formula & space group & system & functional & result & experiment \\
\hline
Ta6Ni2C3S6 & P-3m1, trigonal & compare: mixture & LDA & volume in LDA 13.96 Å³ per atom; formation energy in LDA -0.940 eV per atom & - \\
chromium borate (CrBO3) & Pnma, orthorhombic & compare: structure & LDA & volume in LDA 8.50 Å³ per atom; formation energy in LDA -2.367 eV per atom; largest moment on an atom in LDA 2.23 μB & CrBO3 (R-3c): volume 8.59 Å³/atom (diffraction) \\
SrTa2O6 & P4/mmm & compare: structure & LDA & volume in LDA 13.29 Å³ per atom; formation energy in LDA -3.345 eV per atom & SrTa2O6 (Pnma): volume 13.12 Å³/atom (diffraction) \\
rubidium auride (RbAu) & Pm-3m, cubic & compare: elements & LDA & volume in LDA 29.70 Å³ per atom; formation energy in LDA -0.111 eV per atom & volume 34.41 Å³/atom (293 K, diffraction) \\
Sr3Ta5O15 & P4/mmm & compare: mixture & LDA & volume in LDA 13.22 Å³ per atom; formation energy in LDA -3.341 eV per atom & - \\
Mo2GaC MAX phase & P63/mmc & compare: mixture & LDA & volume in LDA 12.76 Å³ per atom; formation energy in LDA -0.194 eV per atom & - \\
LaNiSb & P63/mmc & compare: mixture & LDA & volume in LDA 22.36 Å³ per atom; formation energy in LDA -0.887 eV per atom & - \\
Cs3Ag2O4 & Cmcm & compare: mixture & LDA & volume in LDA 21.02 Å³ per atom; formation energy in LDA -1.030 eV per atom; largest moment on an atom in LDA 0.31 μB & - \\